First-principles data

According to PBEsol, CdCuAgSiSe<sub>4</sub> (#82) has an a of 5.794 angstrom, a c of 11.17 angstrom, a ρ<sub>calc</sub> of 5.561 g/cm3 and a nearest-neighbor distance averaged over all atoms of 2.399 angstrom.
According to HSE06, Ti3TaSe8 (P-3m1) (remark: doubtful: it includes the strain energy of another functional's geometry) has a ΔH<sub>f</sub> of -1.18 eV per atom.
At the HSE06 level, PdLa (#194) shows a calculated bandgap of 0.00 eV.
According to PBEsol, Bi (Pnma) (started as Pnma) (remark: doubtful: the k-mesh, or the interpolation on it, may be too coarse) has a N(E) within ~0.2 eV of E<sub>F</sub> of 0.449 states/eV per atom and an average electron speed at the Fermi level of 6.068 10⁵ m/s.
According to r2SCAN, Pb<sub>2</sub>ZrBaO<sub>6</sub> (#99) has a ΔH<sub>f</sub> of -2.32 eV per atom.
According to LDA, PtRhCaSi<sub>2</sub> (#119) has a N(E) within ~0.2 eV of E<sub>F</sub> of 0.450 states/eV per atom.
At the PBEsol level, InSiO3 (P-31m) shows an electron band mass of 0.31 m_0.
At the LDA level, MnAsS<sub>4</sub> (#12) (spins 120° spiral) shows a magnetic moment per atom of 0.00 μB per atom.
At the BEEF-vdW level, α-CO shows a Voigt–Reuss–Hill shear modulus of 1.28 GPa, a Young's modulus (Voigt–Reuss–Hill average) of 3.55 GPa, an elastic tensor component C<sub>11</sub> of 5.68 GPa, an elastic tensor component C<sub>12</sub> of 4.91 GPa and an elastic tensor component C<sub>44</sub> of 2.71 GPa. Measurements on it find a C11 of 2.41 GPa (α, 61 K, ultrasonic) and a C12 of 1.44 GPa (α, 61 K, ultrasonic).
According to r2SCAN, LaBaNO (#160) (-2.4% biaxial strain in the (0001) plane) has a harmonic mean of the directional hole effective masses of 1.050 m_0, a strain energy of 14.34 meV per atom and an average in-plane stress (tensile positive) of -4.742 GPa.
At the PBEsol level, ZnMgSr<sub>4</sub>Sb<sub>4</sub> (#8) (-0.75% biaxial strain in the (001) plane) shows a V/N of 32.0 Å3/atom.
At the r2SCAN+D3(BJ) level, C3I6 (P-1) (on the lattice of C3Br6) shows a calculated bandgap of 0.31 eV.
At the PBEsol level, LiNaGeTeO<sub>6</sub> (#146) (+2% biaxial strain in the (0001) plane) (remark: doubtful) shows a harmonic mean of the directional hole effective masses of 4.442 m_0.
According to r2SCAN, AuCa<sub>2</sub>O<sub>2</sub>I (#166) (+1.5% biaxial strain in the (10-10) plane) has a median energy of optical transitions of 6.967 eV, a strain energy of 2.803 meV per atom and an average in-plane stress (tensile positive) of 1.491 GPa.
At the HSE06 level, 4H-ZnS shows a V/N of 20.0 Å3/atom. In experiments on it, the volume is 19.81 Å³/atom (4-layer polytype, diffraction).
At the BEEF-vdW level, Cu<sub>2</sub>MnSc<sub>8</sub> (#12) (remark: doubtful: it includes the strain energy of another functional's geometry) shows a ΔH<sub>f</sub> of -0.09 eV per atom.
At the r2SCAN level, PbCdF<sub>6</sub> (#148) (at 6 GPa) shows a calculated direct band gap of 3.081 eV.
According to SCAN, Ag2F3 (P4/mmm) (remark: doubtful: it includes the strain energy of another functional's geometry) has a ΔE (vs. R-3c phase) of 74.12 meV per atom.
According to SevenNet-0+D3(BJ) (machine-learned potential), C<sub>5</sub>H<sub>5</sub>NO<sub>3</sub> (#62) (at 2 GPa) (remark: without LO-TO splitting) has a highest-frequency Γ mode without LO–TO splitting of 3296 cm⁻¹.
According to PET-OMat-S (machine-learned potential), InPd<sub>4</sub>Au (#65) has a V/N of 16.5 Å3/atom.
According to r2SCAN, Ge5SSe3Te (R3m) (R3m order with 21% unlike pairs) has a ρ<sub>calc</sub> of 5.276 g/cm3, a nearest-neighbor distance averaged over all atoms of 2.642 angstrom, an a of 3.947 angstrom and a c of 106.3 angstrom.
According to PBEsol, Fe<sub>3</sub>Ta<sub>2</sub>Zr (#123) (+2.4% biaxial strain in the (001) plane) has a magnetic moment per atom of 0.33 μB per atom.
At the r2SCAN level, Sc<sub>2</sub>Sb<sub>2</sub>Se<sub>3</sub>Te<sub>3</sub> (#6) (at 4 GPa) shows a V/N of 26.3 Å3/atom.
According to vdW-DF, ScSF (Pmmn) has an electron band mass of 1.65 m_0.
According to mBEEF, TaInO<sub>4</sub> (#63) has a V/N of 15.0 Å3/atom. In experiments on TaInO4 (P2/c), the volume is 11.98 Å³/atom (diffraction).
At the rSCAN level, Ga5P3As2 (C2) (-2% biaxial strain in the (010) plane) (remark: doubtful) shows an electron band mass of 0.30 m_0.
At the PBEsol level, Hg2AlBi5 (Cm) shows a V/N of 27.8 Å3/atom.
At the PBEsol+DMFT level, half-Heusler MnPtSn (F-43m) shows a calculated bandgap of 0.00 eV.
According to EAM (force field), Ti4W5 (P-3m1) (+1% biaxial strain in the (10-10) plane) has a strain energy of 3.979 meV per atom and an average in-plane stress (tensile positive) of 3.796 GPa.
At the GLLB-SC level, chalcopyrite GaAgS<sub>2</sub> (+3% uniaxial strain along [100]) shows a calculated direct band gap of 2.302 eV. Measurements on unstrained GaAgS2 (I-42d) find a band gap of 2.7 eV (77 K, photoluminescence excitation).
At the rVV10 level, 1T-Sc2CCl2 (P-3m1) shows a ΔH<sub>f</sub> of -1.73 eV per atom.
According to rVV10, MnS<sub>2</sub> (#166) has a V/N of 19.9 Å3/atom. In experiments on MnS2 (Pa-3), the volume is 18.76 Å³/atom (diffraction).